According to WC+SOC, ZrMo2 Laves phase has a calculated VBM–CBM gap of 0.00 eV. Measurements on it find a band gap of 0 eV (Laves, a metal, no gap). According to GLLB-SC, GaAlN2 (P4/mmm) (at 10 GPa) has a calculated VBM–CBM gap of 2.92 eV. At the HSE06@PBE level, rock-salt LiCl (Fm-3m) shows a calculated VBM–CBM gap of 7.88 eV. Experiment gives LiCl (Fm-3m) a band gap of 9.4 eV. At the GGA-PBEsol level, trigonal InAsAlP3 (P3m1) shows a calculated VBM–CBM gap of 0.00 eV. According to optB88-vdW, CsCl-type LuCd (Pm-3m) has a calculated VBM–CBM gap of 0.00 eV. According to DFT-LDA, cubic CsNa3I4 (Pm-3m) has a calculated VBM–CBM gap of 2.75 eV. At the HSE06@PBE level, beta-cristobalite SiO2 (I-42d) shows a calculated VBM–CBM gap of 7.72 eV. In experiments on SiO2 (amorphous), the band gap is 8.9 eV (approximate). According to GGA-PBEsol, rutile OsO2 ((001) plane strained biaxially by +3%, remaining dimensions unchanged) has a calculated VBM–CBM gap of 0.00 eV. At the TPSS level, Au2Na (Fd-3m) (on the lattice of Au2Pb) shows a calculated VBM–CBM gap of 0.00 eV. According to GGA-PBEsol, hexagonal close-packed Zn (P = 20 GPa) has a calculated VBM–CBM gap of 0.00 eV. Experiment gives Zn (P63/mmc) at ambient pressure a band gap of 0 eV (a metal, no gap). At the PBE0@PBE level, tetragonal KLiSe (P4/nmm) (cell parameters taken from KLiTe) shows a calculated VBM–CBM gap of 3.54 eV. At the HSE06@PBE level, ZnSe ((001) biaxial strain, ε = +1.5%) shows a calculated VBM–CBM gap of 2.23 eV. Measurements on unstrained ZnSe (F-43m) find a band gap of 2.82 eV. At the GW (G0W0 from PBE) level, GaAs (P = 4 GPa) shows a calculated VBM–CBM gap of 1.45 eV. As measured, GaAs (zincblende, F-43m) at ambient pressure has a band gap of 1.42 eV (300 K, spectroscopic ellipsometry). At the HSE06@PBE level, CaO (+1.5% strain applied along the [001] axis) shows a calculated VBM–CBM gap of 5.59 eV. As measured, unstrained CaO (Fm-3m) has a band gap of 7.0 eV. According to HSEsol, orthorhombic SiS2 (Ibam) (+1.2% strain applied along the [100] axis) has a calculated VBM–CBM gap of 3.70 eV. At the r²SCAN0 level, trigonal BaAlGeH (P3m1) shows a calculated VBM–CBM gap of 2.01 eV. At the GGA-PBEsol level, 6H-SiC (P63mc) (+1.6% biaxial strain in the (11-20) plane) shows a calculated VBM–CBM gap of 1.73 eV. Experiment gives unstrained SiC (6H, P63mc) a band gap of 3.0 eV (indirect). According to PBE+D3(BJ), rhombohedral CsO3Cl (R3m) (cell parameters taken from RbO3Cl) has a calculated VBM–CBM gap of 5.06 eV. According to HSE06 hybrid DFT, cubic La4SbP3 (Pm-3m) has a calculated VBM–CBM gap of 0.19 eV. According to DFT-LDA, rock-salt SrS has a calculated VBM–CBM gap of 2.58 eV. As measured, SrS (Fm-3m) has a band gap of 4.1 eV (298 K). According to LDA (VWN), orthorhombic ZrTa3C4 (Pmmm) has a calculated VBM–CBM gap of 0.00 eV. According to SCAN, L12 AgAu3 (Pm-3m) has a calculated VBM–CBM gap of 0.00 eV. According to DFT-LDA, tetragonal InGaAl2N4 (P-42m) has a calculated VBM–CBM gap of 2.07 eV. At the WC level, NbTi2C3 (P-3m1) shows a calculated VBM–CBM gap of 0.00 eV. At the HSE06@PBE level, LiF shows a calculated VBM–CBM gap of 11.44 eV. Experimentally, LiF (Fm-3m) has a band gap of 13.7 eV (single crystal, direct). At the GW (G0W0 from PBE) level, bromellite (BeO) (P = 6 GPa) shows a calculated VBM–CBM gap of 10.70 eV. In experiments on BeO (P63mc) at ambient pressure, the band gap is 10.6 eV. At the GW (G0W0 from LDA) level, alpha-MgH2 (strained +6.75% in shear between [001] and [100]) shows a calculated VBM–CBM gap of 5.31 eV. At the r²SCAN+rVV10 level, orthorhombic Sr2PdO3 (Immm) shows a calculated VBM–CBM gap of 0.52 eV. At the GW (G0W0 from PBE) level, rock-salt CaTe (Fm-3m) (-1% biaxial strain in the (001) plane) shows a calculated VBM–CBM gap of 2.67 eV. Experimentally, unstrained CaTe (Fm-3m) has an optical gap of 4.1 eV. At the GW (G0W0 from PBE) level, marcasite-type FeSe2 ((100) plane strained biaxially by +2.4%, remaining dimensions unchanged) shows a calculated VBM–CBM gap of 0.56 eV. Experiment gives unstrained FeSe2 (Pnnm) a band gap of 0.9 eV. According to DFT-LDA, Ti2AlC MAX phase (P63/mmc) has a calculated VBM–CBM gap of 0.00 eV. As measured, it has a band gap of 0 eV (MAX phase, a metal, no gap). At the r2SCAN meta-GGA level, antifluorite Rb2Se (Fm-3m) ((001) biaxial strain, ε = +1.5%) shows a calculated VBM–CBM gap of 2.15 eV.